Simulation summary

crystal & symmetry & system & functional & remark & result & expt. \\
\hline
orthorhombic Zr$_4$RuCu & Cmmm, No. 65 & - & r2SCAN & - & volume 19.2 A^3/atom & - \\
orthorhombic IrGaS & Pmn2$_1$, No. 31 & - & DD-PBE0 & - & calculated minimum vertical band gap 1.191 eV & - \\
Ba2SrTeS2 & Cm & - & r2SCAN & doubtful: two programs disagree under PBEsol & effective mass of electrons 0.45 m_0 & - \\
MgYIr4 & F-43m & - & PBEsol & doubtful & λ 1.885; electron MFP at 300 K 0.886 nm & - \\
hexagonal Sc$_2$AlO & P6$_3$/mmc, No. 194 & - & HSE12s & - & DOS near E$_F$ (about ±0.2 eV) 0.338 states/eV per atom; Voigt–Reuss–Hill shear modulus 88.01 GPa; E$_{VRH}$ 211.6 GPa; elastic stiffness coefficient c$_{11}$ 221.6 GPa; elastic stiffness coefficient c$_{12}$ 52.57 GPa; elastic stiffness coefficient c$_{13}$ 74.43 GPa & - \\
monoclinic Rh$_4$IrPtCu$_6$ & Cm, No. 8 & - & PBEsol & - & transverse elastic wave velocity in the polycrystal 2.564 km s⁻¹; Θ$_D$ (elastic) 366.8 K & - \\
monoclinic Na$_2$CdSiS$_3$Te & Cm, No. 8 & - & r2SCAN+SOC & - & formation energy from the elements -0.93 eV/atom & - \\
trigonal InGa$_7$Se$_6$S$_2$ & P3m1, No. 156 & ε_[11$\bar{2}$0] = -1%, uniaxial & MACE-MPA-0+D3(BJ) (machine-learned potential) & - & volume 24.5 A^3/atom & - \\
Cs2ZnCl3F2 & Amm2 & - & SevenNet-l3i5 (machine-learned potential) & - & incompressibility 11 GPa & - \\
trigonal Sn$_2$STe$_3$ & P$\bar{3}$m1, No. 164 & - & r2SCAN & - & DOS near E$_F$ (about ±0.4 eV) 0.498 states/eV per atom & - \\
trigonal CaGaGeH & P3m1, No. 156 & - & r2SCAN+D3(BJ) & - & volume 17.2 A^3/atom & volume 17.90 Å³/atom (diffraction) \\
cubic LiNi$_2$Sb & Fm$\bar{3}$m, No. 225 & - & SevenNet-0 (machine-learned potential) & - & formation energy from the elements -0.30 eV/atom & - \\
triclinic Cd$_8$S$_2$Te$_3$Se$_3$ & P1, No. 1 & - & HSE06 & - & largest normal-mode wavenumber at the simulation cell's Brillouin-zone center 261.3 cm-1; enthalpy of mixing ΔH$_{mix}$ from the Pmn21 end members Cd$_4$SSe$_3$ and Cd$_4$STe$_3$ 6.132 meV/atom & - \\
trigonal Li$_2$GeF$_6$ & P$\bar{3}$1m, No. 162 & - & SCAN & - & volume 9.5 A^3/atom & Li2GeF6 (P321): volume 10.48 Å³/atom (diffraction) \\
rhombohedral GeCd$_2$Zn$_3$O$_6$ & R3, No. 146 & - & PET-OMat-S (machine-learned potential) & - & incompressibility 93 GPa & - \\
tetragonal RbNaCdSe$_2$ & I$\bar{4}$m2, No. 119 & - & r2SCAN & - & theoretical density 4.283 g/cm3; average nearest-neighbor distance ⟨d$_{NN}$⟩ 2.962 Å; unit-cell edge length a 4.504 Å; unit cell dimension c 14.48 Å; mean bond length between the Se site and its 4 nearest neighbours 2.758 Å & - \\
triclinic Ag$_2$InGaSeTe$_3$ & P1, No. 1 & - & HSEsol & - & orientationally averaged effective hole mass (harmonic average) 0.209 m_0; Voigt–Reuss–Hill shear modulus 17.58 GPa; E$_{VRH}$ 47.24 GPa; largest normal-mode wavenumber at the simulation cell's Brillouin-zone center 230.2 cm-1; enthalpy of mixing ΔH$_{mix}$ from the C2 end members Ag$_2$In$_2$SeTe$_3$ and Ag$_2$Ga$_2$SeTe$_3$ 1.244 meV/atom; Voigt-Reuss-Hill Poisson ratio ν$_{VRH}$ 0.343 & - \\
WMoIrPt & Pmmm & - & HSE12 & - & lowest q = 0 optical phonon frequency ν$_{opt}$ (minus sign if imaginary) 86.57 cm-1 & - \\
cubic MnFe$_2$Al & Fm$\bar{3}$m, No. 225 & keeping the MnFe$_2$Ga lattice & LAK & - & DOS near E$_F$ (about ±0.2 eV) 1.081 states/eV per atom; average band velocity magnitude at E$_F$ 2.709 10⁵ m/s; spin polarization P close to the Fermi level -69.19 %; highest spin magnetic moment among all atomic sites 3.398 μ_B & - \\
hexagonal CrAl$_5$ & P6$_3$22, No. 182 & - & PET-OMAD-S (machine-learned potential) & without LO-TO splitting & highest Γ-point phonon frequency 407 cm-1 & - \\
Ti2TaNbC4 & P2/m & - & r2SCAN+SOC & - & DOS near E$_F$ (about ±0.2 eV) 0.292 states/eV per atom & - \\
triclinic RbMgAsBr$_5$Cl & P1, No. 1 & - & PET-OMat-S (machine-learned potential) & - & formation energy from the elements -1.29 eV/atom & - \\
monoclinic Ba$_2$LaSbO$_6$ & C2/m, No. 12 & - & r2SCAN+D3(BJ)-ATM & - & volume 16.0 A^3/atom & - \\
rhombohedral BaIrNiCu & R3m, No. 160 & - & HISS & - & lowest q = 0 optical phonon frequency ν$_{opt}$ (minus sign if imaginary) 45.11 cm-1 & - \\